## trigonal Au$_{3}$Pd$_{4}$Sn$_{2}$ (P$\bar{3}$m1)
GGA-PBEsol results
remark: without LO-TO splitting
top optical phonon: 185 cm-1

## rock-salt ScN (Fm-3m)
RPBE results
remark: without LO-TO splitting
top optical phonon: 280 cm-1
experimental value: ScN (Fm-3m): highest zone-centre phonon = 340.7 cm⁻¹ (film, spectroscopic ellipsometry)